compound; space group; case; theory; remark; result; experimental value
Fe-langasite Sr3Fe3Si2NbO14; -; -; DFT-LDA; not the ground state; largest spin moment on one atom 3.889 μB; ordered moment = 3.87 μB (for Fe, 1.8 K, neutron powder diffraction)
Zr6In2N; Fm-3m; -; DFT (r2SCAN); -; lattice constant a 9.007 Å; -
hexagonal Y-Rh-Zn compound YRhZn(10-10); P-62m; 12.2 Å film; r²SCAN+rVV10; -; work function 3.16 eV; -
monoclinic niobium vanadium carbide (Nb4VC5); C2/m; (110)-oriented surface, 5.9 Å film; DFT (r2SCAN); -; work function 3.69 eV; -
orthorhombic tantalum tungsten molybdenum phosphide (TaWMoP3); Pmm2; V(Ta) (q = 0) (site 2 of 2), 48-atom cell; optB88-vdW; -; density of states within about 0.4 eV of the Fermi level 0.396 states/eV per atom; -
VO; P4/nmm; (100) surface, 9.8 Å film; r²SCAN-L; -; density of states within about 0.2 eV of the Fermi level 0.333 states/eV per atom; -
TaTcIrAl; F-43m; (110) surface, 6.5 Å film; DFT (PBEsol); -; work function 4.73 eV; -
rhombohedral Nb-Mo compound Nb2Mo3(10-11); R-3m; 11.2 Å film; r²SCAN+rVV10; -; surface energy 3.50 J/m2; -
rhombohedral palladium rhodium selenide (PdRhSe3); R-3; Sc(Rh), 1 in 6; hybrid DFT (HSE06); doubtful: it includes the strain energy of another functional's geometry; substitution energy -2.30 eV; -
Sc2Pd2Ag; P4/mbm; (100) surface, 7.3 Å film; hybrid DFT (HSE06); doubtful: it includes the strain energy of another functional's geometry; surface energy 1.45 J/m2; -
monoclinic FrHClBr; Pm; V(Fr) (q = 0), 32-atom cell, from the pure elements; N12; doubtful: it includes the strain energy of another functional's geometry; formation energy 4.47 eV; -
Ta4VMo; P4/mmm; -; hybrid DFT (HSE06); -; calculated band gap 0.00 eV; -